Computed values

According to r2SCAN, ordered AlSb0.125As0.875(311) [F-43m] has a surface energy σ of 1.00 J m⁻².

According to r2SCAN, CdNa2TeS [P3m1] has a crystallographic density Dx of 4.01 g/cm3, an E_hull (compound itself excluded from the hull) of 2 meV atom⁻¹ and an E_coh per atom of 2.70 eV/atom.

At the r2SCAN level, CoTaB2(410) [Pnma] (without spin polarization) shows a work function φ of 4.53 eV.

According to r2SCAN+U, V2Y2O7 [P-1] has a modulus of elasticity in shear of 40 GPa and a Young's modulus of 107 GPa.

According to AMSET without the carriers' screening of phonons (r2SCAN's bands fitted to HSE06's, with spin-orbit coupling), Nb2Te9 [P-1] (temperature: 300, bands: hse06, carriers: holes, doping: 19) has an AMSET hole drift mobility at T = 300 K of 10 cm² V⁻¹ s⁻¹, an AMSET hole mobility along the second-best axis at 300 K of 9 cm² V⁻¹ s⁻¹, a POP share of the total hole scattering rate at 300 K (pure crystal) of 96 %, a Fröhlich scattering rate for holes in the pristine material at 300 K of 79.5 per ps, an AMSET-calculated mobility at 300 K for a hole concentration of 10¹⁹ cm⁻³ of 8 cm² V⁻¹ s⁻¹ and a p-type conductivity at p = 10¹⁹ cm⁻³ and 300 K (AMSET) of 12 S/cm.

At the r2SCAN level, PtPb2O6 [Pnnm] shows a lattice thermal conductivity along the a axis at 300 K from the Boltzmann transport equation with r2SCAN of 5.69 W/m-K, a phonon thermal conductivity along b at 300 K from r²SCAN Boltzmann transport calculations of 14.94 W/m-K, a c-axis κ_lat at 300 K from first-principles Boltzmann transport (r²SCAN) of 8.63 W/m-K, a Λ50 at 300 K (phonon BTE, r2SCAN) of 109.5 nm, an isotopically pure average lattice thermal conductivity at 300 K (r2SCAN, BTE) of 9.78 W/m-K and a relative weight of four-phonon processes in the scattering of heat-conducting phonons at 300 K (r2SCAN Boltzmann transport) of 10.2 %.

According to Boltzmann equation in the hybrid HSE06, orthorhombic zinc monoarsenide (temperature: 300) has an average κL at 300 K (HSE06, BTE) of 3.20 W/m-K, a smallest eigenvalue of κ_lat (HSE06, phonon BTE, T = 300 K) of 2.86 W/m-K, a ratio of maximum to minimum directional lattice thermal conductivity at 300 K from the Boltzmann transport equation with HSE06 of 1.21, a HSE06-BTE average phonon linewidth normalized by frequency at 300 K of 3.60 % and an off-diagonal fraction κOD/κL at 300 K from phonon Boltzmann transport at the HSE06 level of 6.43 %. Experimentally, it has a thermal conductivity of 2 W/(m K) (295 K, total conductivity measured at 2-400 K).

At the r2SCAN+rVV10 level, Sr5Sb2O2 [Ima2] shows a crystallographic density Dx of 4.50 g/cm3, an E_hull (compound itself excluded from the hull) of 68 meV atom⁻¹ and an E_coh per atom of 4.36 eV/atom.

According to r2SCAN, Pd2LaSi2 [C2/c] has a √⟨v_F²⟩ of 4.29 10⁵ m/s and an ωp,mid/ωp,min of 1.45.

At the r2SCAN level, Mg4Zr3 [I4/mmm] shows a calculated VBM–CBM gap of 0.00 eV.

According to r2SCAN+rVV10, InTeS [P21/c] has a magnetic moment per atom of 0.00 Bohr magnetons per atom.

According to perturbation theory (r2SCAN), ZnSc2O4 [Fd-3m] has an electronic dielectric constant supplied to AMSET of 4.1.